Calculated properties

Formula, Symmetry, Case, Method, Result, experiment
Fr2NbSeCl5, "I4mm, No. 107", +1.5% [001] uniaxial strain, r2SCANh, theoretical Eg^dir 2.692 eV, -
SrBi2SnO6, R3, at 4 GPa, evGW@r2SCAN, theoretical Eg^dir 4.393 eV, -
AgAlSO5, C2/c, -, HSE06, theoretical Eg^dir 4.598 eV, -
Na2TaSBr5, "I4mm, No. 107", -, DD-r2SCANH, theoretical Eg^dir 3.871 eV, -
AlB2PAs2, "Imm2, No. 44", +2.4% [010] uniaxial strain, HSE06, "theoretical Eg^dir 1.875 eV; total energy per atom referenced to zero strain 6.290 meV atom⁻¹; uniaxial stress (+ tensile, − compressive) 5.339 GPa", -
Ba2In2O5, "Ima2, No. 46", "+2.4% strain along the [100] axis, no transverse cell relaxation", B3LYP, theoretical Eg^dir 2.427 eV, "Ba2In2O5 (Ima2): optical gap 2.94 eV (at an unstated temperature, by diffuse reflectance spectroscopy, on a polycrystal)"
InB4NAs4, "R3m, No. 160", -, LAK, theoretical Eg^dir 0.738 eV, -
SrAl4O7, "C2/c, No. 15", -, HSE06, theoretical Eg^dir 5.547 eV, "SrAl4O7 (C2/c): optical gap 5.11 eV (powder, doped with 15% Dy3+, combustion synthesis, UV absorption)"